Ag6Si2O7 (#13), -1.5% uniaxial strain along [010] / r2SCAN / longest Ag–neighbour distance in the first coordination sphere: 2.482 Å / mean strain normal to the load axis: 0.528 %
Cd4BeSTe4 (#160) / r2SCAN / theoretical density: 5.429 g cm⁻³ / average nearest-neighbor distance ⟨d_NN⟩: 2.634 Å / lattice parameter along the a axis: 4.407 Å / unit-cell edge length c: 54.62 Å / mean bond length between the Be site and its 4 nearest neighbours: 2.585 Å
W3TaS2Se4Te2 (P3m1), P3m1 order with 4% unlike pairs / r²SCAN+D3(BJ) / average DOS within approximately ±0.4 eV of the Fermi level: 0.241 states/eV per atom / relative energy vs. the P3m1 ordering with 0% heteroatomic pairs: -4.190 meV atom⁻¹
K3Ag2AuAs2 (#11) / PBEsol / formation energy per atom: -0.37 eV/atom
Ta6WMo (#139), +0.5% biaxial strain in the (110) plane / PET-OMAD-S (machine-learned potential) / energy relative to the unstrained structure: 0.536 meV atom⁻¹ / mean in-plane normal stress in the tension-positive convention: 1.025 GPa
Ba2Mg6Si2Ge (#8) / r²SCAN-L (remark: doubtful: it includes the strain energy of another functional's geometry) / energy relative to the Amm2 ordering: 0.080 meV atom⁻¹
Y2Cu4As5 (I4/mmm), -0.8% uniaxial strain along [110] / PBEsol / average DOS within approximately ±0.4 eV of the Fermi level: 0.303 states/eV per atom / energy relative to the unstrained structure: 0.468 meV atom⁻¹ / uniaxial tensile stress (negative in compression): -1.049 GPa
Mn8Sn (#139) / r2SCAN / lattice parameter along the a axis: 7.618 Å / unit-cell edge length c: 3.584 Å / theoretical density: 8.914 g cm⁻³ / average nearest-neighbor distance ⟨d_NN⟩: 2.318 Å / minimum distance from Mn to its nearest neighbors: 2.260 Å / longest Mn–neighbour distance in the first coordination sphere: 2.835 Å
Pt3Mg (#139) / r2SCAN / V/N: 15.4 A^3/atom [experiment: Pt3Mg (P4/mmm): volume 14.00 Å³/atom (diffraction)]
beta-WC / LDA / incompressibility: 403 GPa [experiment: WC (WC type, P-6m2): bulk modulus 384 GPa]
ScPtCuGa (#216) / HSE06 (remark: doubtful: it includes the strain energy of another functional's geometry) / formation energy per atom: -0.83 eV/atom
MnFe8Pt3Pd4 (P4mm) / HSE06 / formation energy per atom: -0.36 eV/atom
BaPtSi3 (#107), -4.5% biaxial strain in the (001) plane / PET-OMAD-S (machine-learned potential) / softest optical mode frequency at q = 0 (negative if unstable): 123.5 cm^-1
Sr3Cu2Zn2Sb4 (#164) / SOGGA (remark: without LO-TO splitting) / maximum zone-center phonon frequency (no LO-TO splitting): 193 cm^-1
MgTaBi (P4/nmm), on the lattice of MgHfBi / PBEsol / calculated band gap: 0.00 eV
SrSn3Ti4O12 (Amm2), at 4 GPa / PBEsol / hole effective mass m_h* harmonically averaged over directions: 0.574 m_e